| Compound | Symmetry | System | Method | Calculated minimum direct energy gap [eV] | experiment |
|---|---|---|---|---|---|
| SnHfSi2O8 | P2/m | - | r²SCAN+rVV10 | 2.678 | - |
| InC₃O₆H₃ | R3m | - | hybrid DFT (HSE06) | 4.863 | - |
| Bi₄O₇ | P1̄ | +2% isotropic strain within the (001) plane | evGW0@r²SCAN | 2.722 | unstrained Bi4O7 (P-1): band gap = 1.89 eV (optical gap quoted from earlier work) |
| InZn₃YO₆ | R3m | - | PBE0 | 3.128 | - |
| PbBrI | R-3m | - | HSE06+D3 | 2.981 | - |
| InCsBr₂ | R3̄m | +2.25% isotropic strain within the (0001) plane | rev-vdW-DF2 | 2.805 | - |
| AgCuB₂S₂Se₂ | C2 | +1.6% equibiaxial strain in (010), other strain components zero | hybrid DFT (HSE06) | 2.847 | - |
| 2H-CuAlO2 | P63/mmc | at 12 GPa | DFT (r2SCAN) | 2.785 | - |